First-principles data

[r²SCAN+rVV10] Mg3VS4 (P4/mmm, no. 123): magnetic moment per atom = 0.00 μB per atom
[r2SCAN] MoO3 (R-3): G-modulus = 26 GPa, Young modulus = 63 GPa
[r²SCAN, Reuss's bound at 300 K] RbBaSb (P63/mmc, no. 194): Reuss bulk modulus K_R at 300 K (r2SCAN) = 21.3 GPa
[r2SCAN] Ge2Te3 (R-3m, no. 166), (11-26) surface: surface energy = 0.19 J m⁻²
[HSE06] CaLuCuZn3As4 (P3m1, no. 156): theoretical band gap = 0.71 eV
[r²SCAN, of the electrons alone, at long wavelengths] rock-salt lithium iodide: birefringence magnitude = 0.000, refr. index = 1.961 [experiment: refractive index = 1.96 (NaCl type, single crystal, at 470 nm)]
[r2SCAN] Sr6MgAl6HfO18 (R-3, no. 148): magnetic moment per atom = 0.00 μB per atom
[r2SCAN] Sc6WO12 (R-3, no. 148): formation energy from the elements = -3.23 eV/atom
[r²SCAN+rVV10] CdZnAs4 (F222, no. 22): volumetric mass density = 5.77 g/cm3, energy above the lowest-energy combination of other phases = 29 meV/atom, atomisation energy per atom = 2.68 eV/atom
[HSE06+D3] InGaSe2 (P-6m2, no. 187): formation energy from the elements = -0.61 eV/atom
[HSE06] Na3LuAt6 (C2/m), wavelength: 193: index of refraction at λ = 193 nm (HSE06) = 2.27, double refraction at 193 nm calculated from HSE06 hybrid-functional bands = 0.202
[r2SCAN] Nb6IrSi (Pmna, no. 53), (113) surface: work function φ = 3.89 eV
[r²SCAN+rVV10] Ag2Hg5GeS8 (Cm, no. 8): theoretical direct band gap = 0.48 eV
[r2SCAN] U2Mn2C3 (C2/m, no. 12): volumetric mass density = 12.16 g/cm3, energy above the lowest-energy combination of other phases = -33 meV/atom, atomisation energy per atom = 5.98 eV/atom, N(E_F) = 0.66 per eV per atom
[r²SCAN+rVV10] CaPb4Se5 (I4/m, no. 87), (110) surface: surface energy = 0.46 J m⁻²
[r2SCAN] Zr6BeB11 (P-62m, no. 189), spin-orbit: if heavy: line resistivity at 8 nm linewidth and 300 K (square cross-section, r2SCAN with any spin-orbit coupling correction) = 29.2 micro-ohm cm
[r²SCAN+rVV10] CaMg2Se3 (P-3m1, no. 164): theoretical direct band gap = 3.31 eV
[a learned potential, Reuss's bound at 300 K, on a structure that the potential relaxed and DFT didn't] V3Co2BeN (Fd-3m, no. 227): MLIP-predicted bulk modulus (Reuss average) at 300 K = 214.7 GPa
[r2SCAN] Mo4Ga3Al17 (R32, no. 155): bulk modulus K = 131 GPa
[r²SCAN with the coupling to phonons] MgZr3 (Pm-3m, no. 221): electronic specific heat coefficient γ calculated with r2SCAN = 13.25 mJ/(mol K²)
[r2SCAN] PbGeO3 (Cmc21): cell volume per atom = 16.3 Å3/atom [experiment: PbGeO3 (R-3): volume = 17.08 Å³/atom (293 K, diffraction)]
[r2SCAN] Ni3ZnC (Pm-3m): cell volume per atom = 10.4 Å3/atom
[r²SCAN+U] Nd3Ni2Sb3O14 (C2, no. 5): volumetric mass density = 6.73 g/cm3, energy above the lowest-energy combination of other phases = -2 meV/atom
[r2SCAN] Cd3Zn5Br16 (C2, no. 5), (110) surface (remark: may be polar): surface energy = 0.26 J m⁻²